Formula	Space group	System	lab value	Functional	Remark	Result
half-Heusler HfPtGe	F-43m	at 10 GPa	-	PET-OMat-S (machine-learned potential)	-	average lattice thermal conductivity at 300 K 18.47 W/m-K; mean phonon thermal conductivity κph at 300 K, excluding phonon-isotope scattering 18.86 W/m-K
GeS2O8	C2/m	-	-	rVV10	doubtful	direction-averaged hole mass mh (harmonic mean) 3.889 m₀
AlInSi2	P4/mmm	-	-	SCAN	-	density of states N(E) averaged over approximately EF ± 0.2 eV 0.434 states/eV per atom; mean magnitude of the group velocity on the Fermi surface 10.21 10⁵ m/s
Na3HF2	P-3m1	-	-	PET-MAD-S 1.6 (machine-learned potential)	without LO-TO splitting	highest Γ-point phonon frequency 869 1/cm
PbSn2GeSe2Te2	Pm	(001) in-plane biaxial strain of +1.6%	-	LDA	-	strain energy 3.418 meV per atom; average in-plane stress (σxx + σyy)/2 (tensile > 0) 1.226 GPa
As2O2Se	I4/mmm	-	-	SCAN	-	formation energy -0.5 eV per atom
pyrite-type SiO2	-	under an applied pressure of 3 GPa	SiO2 (P42/mnm) at ambient pressure: optical gap 8.75 eV (single crystal, 290 K, optical absorption threshold)	HSE06	-	calculated Eg^dir 6.788 eV
SnSTe	C2/m	(100) in-plane biaxial strain of -0.8%	-	r2SCAN+rVV10	-	density of states N(E) averaged over approximately EF ± 0.2 eV 0.168 states/eV per atom; strain energy 1.299 meV per atom; average in-plane stress (σxx + σyy)/2 (tensile > 0) -0.870 GPa
IrGe	P2_13	-	IrGe (Pnma): formation enthalpy -66.2 kJ/mol (by direct synthesis calorimetry)	r2SCAN-L	-	formation energy -0.1 eV per atom
MgLaCu2Zn2	P-3m1	-	-	r2SCAN	-	mass density 6.248 g/cm³; mean nearest-neighbor separation 2.670 angstrom; cell length a 4.299 angstrom; lattice constant c 6.991 angstrom; mean bond length between the Cu site and its 10 nearest neighbours 2.844 angstrom
SrZnAs	C2/m	-	-	PBEsol	-	electron effective mass m* 0.46 m₀
TaW2MoP4	Amm2	-	-	PET-MAD-S 1.6 (machine-learned potential)	-	K0 212 GPa
Fr2Ga2As2O	C2/m	-	-	PET-MAD-S 1.6 (machine-learned potential)	-	Voigt–Reuss–Hill shear modulus 16.75 GPa; E_VRH 41.58 GPa; VRH Poisson's ratio 0.241; polycrystalline P-wave velocity 2.781 km s⁻¹; transverse elastic wave velocity in the polycrystal 1.624 km s⁻¹; Debye temperature from elastic constants 176.4 K
rhombohedral LaAlO3	R-3c	+2% uniaxial strain along [11-20]	-	PET-MAD-S 1.6 (machine-learned potential)	-	strain energy 4.035 meV per atom; σ (uniaxial, tension positive) 5.942 GPa
Mg2Pb3S4Se	R3m	-	-	N12-SX	-	calculated Eg^dir 2.127 eV
AgRu2W	Cmcm	using the WRu2Ir cell parameters	-	HSE06	-	calculated VBM–CBM gap 0.0 eV